PBEsol+DMFT run on tetragonal MoB, at 2 gigapascals finished: largest long-lived d-shell local moment in the paramagnetic state = 0.000 μ_B, instantaneous d-shell moment (maximum over sites) = 1.716 μ_B, quasiparticle mass enhancement = 1.079
HSEsol run on MnCo2Ga3 (space group P4/mmm), on the lattice of MnCo2Al3 finished: density of states within about 0.2 eV of the Fermi energy = 0.228 states/eV per atom, spin polarisation in the vicinity of the Fermi level = -11.83 %, max. atomic spin moment ms = 4.170 μ_B
DFT-HSE06 run on W2B (space group I4/mcm), +1.8% shear strain between [001] and [100] finished: calculated energy gap = 0.00 eV; vs experiment: unstrained W2B (I4/mcm): band gap 0 eV (a metal, no gap)
PET-MAD-S 1.6 (machine-learned potential) run on vacancy-ordered double perovskite Cs2TeBr6 finished: mean atomic volume = 37.5 Å^3/atom; vs experiment: volume 35.71 Å³/atom (diffraction)
rVV10 run on C5OsSe5 (space group C2/c) finished: calculated energy gap = 0.87 eV
r2SCAN0 run on MgHg3Se2Te2 (space group Cmm2) finished: calculated lowest direct band-gap energy E_dir = 1.471 eV, median ħω of optical transitions = 4.954 eV
DFT-r2SCAN run on DyInSe2 (space group R-3m) finished: formation energy = -1.43 eV atom⁻¹
DFT-r2SCAN run on pyrochlore Sn2Bi2O7 (space group Fd-3m), +2% [110] uniaxial strain finished: crystal density = 8.400 g/cm³, average nearest-neighbor distance = 2.132 Å, shortest bond length from Sn to its first coordination sphere = 2.058 Å, first-shell Sn bond distance (max.) = 2.099 Å, average transverse strain = -0.591 %